Simulation summary

Formula & Space group & Case & Method & Computed minimum direct band gap [eV] & experiment \\
\hline
rhombohedral perovskite cesium germanium bromide & - & (11$\bar{2}$0)-oriented surface, thickness t = 16.0 Å & PBE0@PBE & 3.456 & - \\
In$_{2}$GaAs$_{2}$Sb & Imm2, No. 44 & (010)-oriented surface, thickness t = 12.9 Å & HSE06+D3(BJ) & 1.147 & - \\
CuInTe2 & I-42d & (110) surface, 6.5 Å film & PBEsol & 0.701 & bulk CuInTe2 (I-42d): band gap = 0.93 eV (polycrystal, 295 K, diffuse reflectance) \\
InAl2BP4 & P3m1 & (11-20) surface, 3.8 Å film & PBEsol & 1.289 & - \\
Pb4TeSSe2 & P4mm & (110) surface, 6.1 Å film & PBEsol & 1.032 & - \\
HfSnS4 & Imma & (110) surface, 7.7 Å film & PBE0@PBE & 2.524 & - \\
alpha-lead fluoride & Pnma, No. 62 & (001)-oriented surface, thickness t = 11.5 Å & HSE06 & 5.842 & bulk PbF2 (cubic, Fm-3m): band gap = 5.0 eV \\
HfSiO$_{4}$ (hafnium silicate) & Cmmm, No. 65 & - & HSE06@PBE & 3.700 & - \\
GaAlNP & P3m1, No. 156 & (11$\bar{2}$0)-oriented surface, thickness t = 7.0 Å & HSE06 & 2.029 & - \\
theta-alumina & - & (001)-oriented surface, thickness t = 11.0 Å & r²SCAN & 3.600 & bulk Al2O3 (α, R-3c): band gap = 8.8 eV (300 K) \\
wurtzite cadmium sulfide & - & (10$\bar{1}$0)-oriented surface, thickness t = 7.3 Å & PBE0@PBE & 3.160 & bulk CdS (hexagonal, P63mc): band gap = 2.42 eV \\
hexagonal zinc telluride & P6$_{3}$mc, No. 186 & - & HSE06@PBE & 1.985 & ZnTe (P63mc): band gap = 2.3 eV (nanostructure, micro-photoluminescence of single nanowires at room temperature) \\